Calculated properties

In experiments on MgF2 (P42/mnm), the C44 is 56.64 GPa (single crystal, 300 K), the Poisson's ratio is 0.271 (tetragonal), the longitudinal speed of sound is 7.4 km/s (rutile, polycrystal), the transverse speed of sound is 4.14 km/s (rutile, polycrystal) and the Debye temperature is 535 K (tetragonal, single crystal). When rutile MgF₂ (space group P4₂/mnm) is calculated with PBE0, the C44 is 55.25 GPa, the Poisson's ratio νH in the Hill approximation is 0.272, the longitudinal wave velocity of the polycrystalline aggregate is 7.407 km s⁻¹, the transverse acoustic velocity vT in polycrystalline form is 4.147 km s⁻¹ and the Debye characteristic temperature from elastic data is 618.6 K.

When hexagonal Mg₃NiPd₂Ga₃ (space group P-62m) is calculated with SevenNet-0 (machine-learned potential), the C44 is 29.46 GPa, the highest Γ-point phonon frequency of the simulation cell is 224.9 cm^-1, the Poisson's ratio νH in the Hill approximation is 0.402, the longitudinal wave velocity of the polycrystalline aggregate is 4.243 km s⁻¹, the transverse acoustic velocity vT in polycrystalline form is 1.716 km s⁻¹ and the Debye characteristic temperature from elastic data is 228.0 K.

When Au7CuAl2 (space group I4/mmm) is calculated with PET-OMAD-S (machine-learned potential) (remark: doubtful: it relaxed to a cell whose proportions differ from the given one's by over 8%), the C44 is 45.26 GPa, the Poisson's ratio νH in the Hill approximation is 0.430, the longitudinal wave velocity of the polycrystalline aggregate is 3.267 km s⁻¹, the transverse acoustic velocity vT in polycrystalline form is 1.142 km s⁻¹ and the Debye characteristic temperature from elastic data is 150.0 K.

When rhombohedral Ag₂Pt₃Cu₃ (space group R-3m) is calculated with EAM (force field), the C44 is 47.46 GPa, the highest Γ-point phonon frequency of the simulation cell is 229.8 cm^-1, the alloy formation enthalpy from the R-3m parent compounds Pt₅Cu₃ and Ag₅Cu₃ is 154.6 meV per atom, the Poisson's ratio νH in the Hill approximation is 0.358, the longitudinal wave velocity of the polycrystalline aggregate is 4.104 km s⁻¹ and the transverse acoustic velocity vT in polycrystalline form is 1.928 km s⁻¹.

When tetragonal Pd₇GaAs₂ (space group I4/mmm) is calculated with MACE-MPA-0 (machine-learned potential), the C44 is 53.89 GPa, the Poisson's ratio νH in the Hill approximation is 0.358, the longitudinal wave velocity of the polycrystalline aggregate is 4.435 km s⁻¹, the transverse acoustic velocity vT in polycrystalline form is 2.085 km s⁻¹ and the Debye characteristic temperature from elastic data is 275.7 K.

When tetragonal CrCoPt₂ (space group P4/mmm) is calculated with HISS (remark: doubtful), the C44 is 95.83 GPa, the Poisson's ratio νH in the Hill approximation is 0.271, the longitudinal wave velocity of the polycrystalline aggregate is 4.406 km s⁻¹, the transverse acoustic velocity vT in polycrystalline form is 2.470 km s⁻¹ and the Debye characteristic temperature from elastic data is 335.5 K.

We ran MACE-MPA-0 (machine-learned potential) on tetragonal Nb₂Co₂GaAs (space group I-42d) and found that its C44 is 65.96 GPa, its highest Γ-point phonon frequency of the simulation cell is 224.3 cm^-1, its Poisson's ratio νH in the Hill approximation is 0.327, its longitudinal wave velocity of the polycrystalline aggregate is 5.800 km s⁻¹, its transverse acoustic velocity vT in polycrystalline form is 2.943 km s⁻¹ and its Debye characteristic temperature from elastic data is 391.5 K.

When tetragonal Fe₅PtPd₃Ni (space group P4mm) is calculated with EAM (force field), the C44 is 91.39 GPa, the Poisson's ratio νH in the Hill approximation is 0.359, the longitudinal wave velocity of the polycrystalline aggregate is 4.716 km s⁻¹, the transverse acoustic velocity vT in polycrystalline form is 2.211 km s⁻¹ and the Debye characteristic temperature from elastic data is 316.5 K.

When Co4FeNi3 (space group P-6m2) is calculated with MEAM (force field), the C44 is 82.97 GPa, the highest Γ-point phonon frequency of the simulation cell is 308.2 cm^-1, the alloy formation enthalpy from the P-6m2 parent compounds CoNi and CoFe is -10.30 meV per atom, the Poisson's ratio νH in the Hill approximation is 0.321, the longitudinal wave velocity of the polycrystalline aggregate is 6.178 km s⁻¹ and the transverse acoustic velocity vT in polycrystalline form is 3.174 km s⁻¹.

When MnAl5 (space group P-62m) is calculated with PET-OMat-S (machine-learned potential), the C44 is 56.72 GPa, the Poisson's ratio νH in the Hill approximation is 0.250, the longitudinal wave velocity of the polycrystalline aggregate is 7.247 km s⁻¹, the transverse acoustic velocity vT in polycrystalline form is 4.186 km s⁻¹ and the Debye characteristic temperature from elastic data is 568.2 K.

We ran MACE-MPA-0 (machine-learned potential) on rhombohedral Ca₃Ni₇Si₂ (space group R-3m) and found that its C44 is 41.09 GPa, its Poisson's ratio νH in the Hill approximation is 0.293, its longitudinal wave velocity of the polycrystalline aggregate is 5.162 km s⁻¹, its transverse acoustic velocity vT in polycrystalline form is 2.791 km s⁻¹ and its Debye characteristic temperature from elastic data is 376.2 K.

When tetragonal LaIrSbO (space group P4/nmm) is calculated with SevenNet-l3i5 (machine-learned potential), the C44 is 18.34 GPa, the Poisson's ratio νH in the Hill approximation is 0.368, the longitudinal wave velocity of the polycrystalline aggregate is 3.355 km s⁻¹, the transverse acoustic velocity vT in polycrystalline form is 1.532 km s⁻¹ and the Debye characteristic temperature from elastic data is 186.5 K.

When rhombohedral Fe₄PtNi₃ (space group R3m) is calculated with EAM (force field), the C44 is 41.83 GPa, the Poisson's ratio νH in the Hill approximation is 0.359, the longitudinal wave velocity of the polycrystalline aggregate is 4.437 km s⁻¹, the transverse acoustic velocity vT in polycrystalline form is 2.081 km s⁻¹ and the Debye characteristic temperature from elastic data is 307.1 K.

When rhombohedral Co₃Cu₄ (space group R-3m) is calculated with MACE-MPA-0 (machine-learned potential), the C44 is 58.34 GPa and the Poisson's ratio νH in the Hill approximation is 0.307.

When rhombohedral Sc₂Zr₃Zn₂ (space group R3m) is calculated with GGA-PBEsol, the C44 is 34.16 GPa, the Poisson's ratio νH in the Hill approximation is 0.298, the longitudinal wave velocity of the polycrystalline aggregate is 4.947 km s⁻¹, the transverse acoustic velocity vT in polycrystalline form is 2.655 km s⁻¹ and the Debye characteristic temperature from elastic data is 325.1 K.

When tetragonal ZrPd₂Cu (space group I4/mmm) is calculated with PET-MAD-S 1.6 (machine-learned potential), the C44 is 68.51 GPa, the Poisson's ratio νH in the Hill approximation is 0.331, the longitudinal wave velocity of the polycrystalline aggregate is 4.772 km s⁻¹, the transverse acoustic velocity vT in polycrystalline form is 2.398 km s⁻¹ and the Debye characteristic temperature from elastic data is 321.7 K.

We ran EAM (force field) on tetragonal TiAu₈ (space group I4/mmm) and found that its C44 is 41.09 GPa, its highest Γ-point phonon frequency of the simulation cell is 189.8 cm^-1, its Poisson's ratio νH in the Hill approximation is 0.420, its longitudinal wave velocity of the polycrystalline aggregate is 3.315 km s⁻¹, its transverse acoustic velocity vT in polycrystalline form is 1.228 km s⁻¹ and its Debye characteristic temperature from elastic data is 160.7 K.

When V2MoAl (space group P42/mmc) is calculated with PET-OMat-S (machine-learned potential), the C44 is 55.57 GPa and the Poisson's ratio νH in the Hill approximation is 0.343.

When PtNi6 (space group R-3) is calculated with EAM (force field), the C44 is 67.64 GPa, the Poisson's ratio νH in the Hill approximation is 0.326, the longitudinal wave velocity of the polycrystalline aggregate is 5.094 km s⁻¹, the transverse acoustic velocity vT in polycrystalline form is 2.587 km s⁻¹ and the Debye characteristic temperature from elastic data is 386.5 K.

When KZrTe2 (space group R3m) is calculated with MACE-MPA-0 (machine-learned potential), the C44 is 20.11 GPa, the Poisson's ratio νH in the Hill approximation is 0.277, the longitudinal wave velocity of the polycrystalline aggregate is 3.276 km s⁻¹, the transverse acoustic velocity vT in polycrystalline form is 1.821 km s⁻¹ and the Debye characteristic temperature from elastic data is 189.7 K.

We ran MACE-MPA-0 (machine-learned potential) on tetragonal V₂Ru₄GaSi (space group P4₂/mmc) and found that its C44 is 119.2 GPa, its highest Γ-point phonon frequency of the simulation cell is 322.1 cm^-1, its alloy formation enthalpy from the P42/mmc parent compounds VRu₂Ga and VRu₂Si is 0.166 meV per atom, its Poisson's ratio νH in the Hill approximation is 0.308, its longitudinal wave velocity of the polycrystalline aggregate is 6.667 km s⁻¹ and its transverse acoustic velocity vT in polycrystalline form is 3.510 km s⁻¹.

When rhombohedral Ga₄AlAs₄Sb (space group R3m) is calculated with SevenNet-l3i5 (machine-learned potential), the C44 is 24.60 GPa, the Poisson's ratio νH in the Hill approximation is 0.294, the Vickers hardness predicted by an empirical model is 4.125 GPa, the longitudinal wave velocity of the polycrystalline aggregate is 4.392 km s⁻¹, the transverse acoustic velocity vT in polycrystalline form is 2.371 km s⁻¹ and the Debye characteristic temperature from elastic data is 270.0 K.

We ran EAM (force field) on Pt4Au3 (space group R-3m) and found that its C44 is 24.07 GPa and its Poisson's ratio νH in the Hill approximation is 0.416.

When tetragonal Ta₅W₄Pd (space group P4/mmm) is calculated with EAM (force field), the C44 is 111.5 GPa, the Poisson's ratio νH in the Hill approximation is 0.324, the longitudinal wave velocity of the polycrystalline aggregate is 4.487 km s⁻¹, the transverse acoustic velocity vT in polycrystalline form is 2.291 km s⁻¹ and the Debye characteristic temperature from elastic data is 297.4 K.